First-principles data

Sr2BeP2 (space group No. 36) | DFT-HSE06 | heat of formation: -1.00 eV per atom
MoIr5 (space group No. 65), on the lattice of CrIr5 | DFT (LDA) | electronic DOS in a window of about ±0.2 eV centered on the Fermi energy: 0.712 states/eV per atom
Ba3Ti2O7 (space group Fmm2) | DFT-r2SCAN | average volume per atom: 14.4 Å^3/atom
Ta2Si (space group P-3m1), -3% biaxial strain in the (10-10) plane | MACE-MPA-0 (machine-learned potential) | elastic strain energy: 21.76 meV atom⁻¹ | half-trace of the in-plane stress tensor (compression negative): -7.342 GPa
BeCdZn2S4 (space group R3m) | DFT-r2SCAN | electron effective mass m*: 0.23 m₀
Ca3GaN3 (space group No. 123) | HSEsol | calculated band gap: 0.00 eV
CaYIr4 (space group No. 216) | DFT-PBEsol | cell parameter a: 7.488 Å | calculated density: 14.20 g/cm³ | mean nearest-neighbor separation: 2.799 Å | shortest Ca–X distance (X in the first shell): 3.104 Å | maximum distance from Ca to its first-shell neighbors: 3.243 Å
rock-salt strontium monoxide (space group No. 225), -0.8% uniaxial strain along [111] | r2SCAN+D4 (remark: without LO-TO splitting) | highest-frequency Γ mode without LO–TO splitting: 220 1/cm [experiment: unstrained SrO (Fm-3m): highest zone-centre phonon = 224.2 cm⁻¹ (TO mode)]
ordered CdS0.5Se0.5 (space group No. 115), +3% biaxial strain in the (110) plane | DFT-HSE06 | calculated band gap: 1.57 eV
RbNaHgF6 (space group No. 149) | DFT-r2SCAN | average volume per atom: 19.4 Å^3/atom
AgAl3As2Te2 (space group No. 115) | PET-OMAD-S (machine-learned potential) | Voigt–Reuss–Hill shear modulus: 22.83 GPa | Young's modulus (Voigt–Reuss–Hill average): 60.39 GPa | single-crystal elastic constant C11: 93.64 GPa | single-crystal elastic constant C12: 29.57 GPa | single-crystal elastic constant C13: 45.71 GPa | single-crystal elastic constant C33: 81.26 GPa
K2CaMg2Te4 (space group No. 12) | DFT-PBEsol | B0: 20 GPa
Rb2AcLaSe4 (space group No. 10), on the lattice of K2AcLaSe4 | r2SCAN+SOC | calculated band gap: 2.55 eV
Ta5Cr (space group No. 12), +2% uniaxial strain along [001], other dimensions held | DFT-PBEsol | electronic DOS in a window of about ±0.2 eV centered on the Fermi energy: 1.229 states/eV per atom | elastic strain energy: 6.029 meV atom⁻¹ | uniaxial normal stress (compression negative): 5.593 GPa
HfSnO4 (space group No. 30) | DFT (LDA) | one-third of the trace of the high-frequency dielectric tensor: 4.542 | long-wavelength index of refraction (isotropic average): 2.131
Zn6TiO8 (space group No. 225), +1.5% uniaxial strain along [111] | WC | elastic strain energy: 1.229 meV atom⁻¹ | uniaxial normal stress (compression negative): 2.732 GPa
HgPbF6 (space group No. 148) | SCAN+rVV10 (remark: doubtful: it relaxed to a cell whose proportions differ from the given one's by over 8%) | average volume per atom: 15.2 Å^3/atom
CsTiO6Cl (space group P312) | r2SCAN+D3(BJ) (remark: without LO-TO splitting) | highest-frequency Γ mode without LO–TO splitting: 771 1/cm
ZrFeCo4 (space group No. 216) | EAM (force field) | average volume per atom: 12.6 Å^3/atom
TiSi2 (space group P21/m) | PBEsol+DMFT | highest long-lived on-site d-electron moment in the paramagnetic (PM) phase: 0.075 μ_B | max. d-shell μ_inst: 1.633 μ_B | quasiparticle mass renormalisation: 1.099
half-Heusler HfIrAs | DFT-r2SCAN | heat of formation: -1.04 eV per atom
HfMoS3Te (space group No. 156) | HSEsol | electronic DOS in a window of about ±0.2 eV centered on the Fermi energy: 0.228 states/eV per atom
Cs4Ba3SrBi4 (space group No. 121) | DFT-HSE06 | calculated band gap: 1.07 eV
CaSnS2 (space group No. 123), -1.5% biaxial strain in the (001) plane | DFT-PBEsol | average volume per atom: 22.5 Å^3/atom
Ge5C3 (space group No. 8), +1% biaxial strain in the (001) plane | GFN1-xTB (tight binding) | electronic DOS in a window of about ±0.2 eV centered on the Fermi energy: 0.150 states/eV per atom | elastic strain energy: 0.696 meV atom⁻¹ | half-trace of the in-plane stress tensor (compression negative): 1.089 GPa
Cd2Mg2STeSe2 (space group No. 38) | DFT-r2SCAN | calculated density: 4.345 g/cm³ | mean nearest-neighbor separation: 2.572 Å | cell parameter a: 4.304 Å | unit-cell edge length b: 8.633 Å | unit-cell edge length c: 12.16 Å | mean bond length at the Se site for 4-fold coordination: 2.628 Å
Cu5PdSn2 (space group I4/mmm) | PET-OMAD-S (machine-learned potential) | B0: 126 GPa
Cs2SeCl4Br2 (space group I4/mmm), -1.5% biaxial strain in the (001) plane | PET-OMat-S (machine-learned potential) | elastic strain energy: 0.825 meV atom⁻¹ | half-trace of the in-plane stress tensor (compression negative): -0.255 GPa
InGa5BAs7 (space group No. 160), +3% uniaxial strain along [0001], other dimensions held | DFT-PBEsol (remark: without LO-TO splitting) | highest-frequency Γ mode without LO–TO splitting: 590 1/cm
NaSr2InI6 (space group No. 146) | DFT-PBEsol | one-third of the trace of the high-frequency dielectric tensor: 3.945 | long-wavelength index of refraction (isotropic average): 1.986 | ne − no: -0.019
VMoSe4 (space group No. 187) | DFT-r2SCAN | magnetic moment per atom: 0.17 μB per atom
CaSnSe2 (space group No. 166) | DFT (LDA) | B0: 58 GPa